First-principles data

Calculations on trigonal Ta2VSnSe8 in P3m1 with rev-vdW-DF2 yield a cell volume per atom of 22.8 Å³/atom.

With HSE06+D3(BJ), we obtain for monoclinic C6H4BCl3N2Se in C2/m a cell volume per atom of 14.2 Å³/atom. As measured, C6H4BCl3N2Se (C2/m) has a volume of 14.43 Å³/atom (296 K, diffraction).

Calculations on InB4N2As3 in R3m with PET-OMat-S (machine-learned potential) yield a cell volume per atom of 13.1 Å³/atom.

With HISS, we obtain for monoclinic Zr4Mo4SiGe3 in Pm a cell volume per atom of 17.0 Å³/atom.